First-principles data

LAK predicts that the neutral tungsten vacancy (V_W) (site 1 of 3) in TaW3N4 in C2 (24-atom cell, from the pure elements) (remark: doubtful: it includes the strain energy of another functional's geometry) has an E_form of -3.45 eV. PBE gives the (11-20) surface plane of ordered Cd0.5Zn0.5S in R3m (9.9 Å film) an IP of 5.95 eV. r2SCAN predicts that the neutral titanium vacancy (V_Ti) in ZrTi2Ga4 in I4/mmm (28-atom cell) has an electronic DOS in a window of about ±0.4 eV centered on the Fermi energy of 0.610 states/eV per atom. LDA predicts that a magnesium substitutional on aluminum (Mg_Al) (site 1 of 3) in ordered In0.5Al0.5N in P3m1 (1 in 9) (remark: doubtful) has a net spin magnetisation per cell of 0.000 μB and a maximum site-projected spin moment of 0.000 μB. r2SCAN predicts that the (100) surface plane of LaPd2Sb2 in P4/nmm (4.6 Å film) has an average nearest-neighbour interatomic distance of 2.736 Å, a vertical distance between the film's topmost and bottommost nuclei of 3.100 Å and a shortest nearest-neighbor distance of 2.687 Å. r2SCAN gives a neutral Ti-on-Hf antisite in HfTiVN3 in P3m1 (24-atom cell) an electronic DOS in a window of about ±0.4 eV centered on the Fermi energy of 0.454 states/eV per atom. Experiment gives the (110) surface of InSb (F-43m) an ionisation energy of 4.77 eV (single crystal, (110) face, photoelectric threshold). revPBE gives the (110) surface plane of InSb (9.2 Å film) an IP of 4.37 eV. r2SCAN predicts that ordered Ga0.5Al0.5N in P3m1 has a unit-cell parameter a of 3.147 Å and a cell parameter along the c axis of 15.27 Å. PBE predicts that the (110) surface plane of CoNiSi2 in Pmm2 (4.3 Å film) has a calculated bandgap energy of 0.00 eV. As measured, SnS2 (P-3m1) has an electron affinity of 4.16 eV (single crystal, 300 K, slight surface contamination, possible band bending, XPS and IPES). PBE gives the (110) surface plane of SnS2 in I-42d (5.7 Å film) a CBM depth below vacuum of 3.98 eV. LDA predicts that a phosphorus substitutional on oxygen (P_O) in rutile GeO2 in P42/mnm (1 in 16) has a net spin magnetisation per cell of 0.969 μB and a maximum site-projected spin moment of 0.370 μB. PBEsol predicts that neutral oxygen in an interstitial position (O_i) in 4H-Cu in P63/mmc (36-atom cell) has a maximum host-atom displacement of 0.180 Å. r2SCAN+D3(BJ) predicts that the (100) surface plane of Ga3PAs2 in I-4m2 (7.9 Å film) has a CBM depth below vacuum of 4.02 eV. PBE gives ZnP2O6 in C2/c a shortest nearest-neighbor distance of 1.503 Å. PBE predicts that GeSi2 in C2/m has a unit-cell parameter a of 14.61 Å, a unit-cell parameter b of 3.921 Å and a cell parameter along the c axis of 9.375 Å. PBE gives the (001) surface of Ti3Sn in Cmcm (7.1 Å film) an average nearest-neighbour interatomic distance of 2.823 Å, a vertical distance between the film's topmost and bottommost nuclei of 5.279 Å and a shortest nearest-neighbor distance of 2.763 Å. SCAN predicts that the (110) surface of PbSn4Te5 in I4/mmm (9.7 Å film) has an IP of 4.30 eV. PBEsol gives an iron substitutional on chromium (Fe_Cr) in a sheet of CrMn2O6 (1 in 4) a workfunction of 7.29 eV. r2SCAN predicts that PdTaNbSe6 in Cm has an electronic DOS in a window of about ±0.2 eV centered on the Fermi energy of 0.134 states/eV per atom. PBE predicts that neutral antisite arsenic on the phosphorus sublattice (As_P) (site 2 of 3) in In5P3AsSb in Cm (30-atom cell, from the pure elements) has an E_form of -0.05 eV. AM05 gives the (11-20) surface plane of CuPt-ordered In0.5Ga0.5Sb in R3m (11.4 Å film) (remark: doubtful: it includes the strain energy of another functional's geometry) a surface energy σ of 0.39 J/m². optB86b-vdW gives the (010) surface plane of ordered NbAs1.5P0.5 in Cm (10.0 Å film) (remark: doubtful: it includes the strain energy of another functional's geometry) a surface energy σ of 1.89 J/m². PET-OMat-S (machine-learned potential) gives Zn2GeSiN4 in Pc an enthalpy of formation of -0.54 eV atom⁻¹. PBE+D3(BJ) predicts that ordered Ba0.5Sr0.5Pb3 in Fm-3m has an atomic volume of 32.5 Å³ per atom. r2SCAN gives Sr4AlGa3Ge4 in P-6m2 an electronic DOS in a window of about ±0.4 eV centered on the Fermi energy of 0.370 states/eV per atom. LDA predicts that Zr substituting for Sc (site 1 of 2) in ScMnO3 in P63cm (1 in 6) has an electronic DOS in a window of about ±0.4 eV centered on the Fermi energy of 0.243 states/eV per atom, a spin polarization near EF of -8.18 %, a net spin magnetisation per cell of 22.41 μB and a maximum site-projected spin moment of 3.427 μB. PBEsol predicts that a sulfur substitutional on carbon (S_C) (next to 1 Hf, 2 Nb and 3 Ta) in Hf2Ta2NbC5 in C2/m (1 in 15) has a ΔE_sub of 0.47 eV. HSE06 gives a two-dimensional (2D) nanosheet of ordered InTe0.75S0.25 (remark: doubtful) an IP of 5.55 eV. PBEsol gives Ta2MoCN2 in Amm2 an enthalpy of formation of -0.88 eV atom⁻¹. PBEsol predicts that the (001) surface plane of fcc Ti (8.2 Å film) has an electronic DOS in a window of about ±0.2 eV centered on the Fermi energy of 1.848 states/eV per atom. r2SCAN predicts that a palladium substitutional on ruthenium (Pd_Ru) in RuPt in R-3m (under +1% of biaxial strain in the (0001) plane ({111} on the underlying cubic axes), 1 in 16) has an electronic DOS in a window of about ±0.4 eV centered on the Fermi energy of 1.228 states/eV per atom. In experiments on Ti2Cd (I4/mmm), the volume is 18.36 Å³/atom (diffraction). PBE gives Ti2Cd in I4/mmm an atomic volume of 18.5 Å³ per atom.